tetragonal Pb2ZrSnO6 (P4mm, No. 99)
functional: HSEsol
calculated smallest direct gap: 3.662 eV

monoclinic In3PAs2 (Pm, No. 6), Pm ordering, 50% unlike pairs
functional: MS0
calculated band gap: 0.26 eV
lab value: In3PAs2 (alloy, F-43m): band gap = 0.7 eV (0 K, transmission edge and photoluminescence)

orthorhombic ordered CdSe0.5Te0.5 (Pmmn, No. 59)
functional: SevenNet-l3i5 (machine-learned potential)
volume: 26.2 Å³ per atom

cubic UNi2In (Fm-3m, No. 225), biaxially strained by +2.4% in the (001) plane
functional: PBEsol
lowest optical phonon at the zone centre (negative if imaginary): -57.49 cm⁻¹